Task: estimate the GGA-PBEsol result for Li4GeO4 (P-1) (-2% biaxial strain in the (001) plane).
Answer: average volume per atom 10 A^3/atom
As measured, unstrained Li4GeO4 (Cmcm) has a volume of 9.60 Å³/atom (diffraction).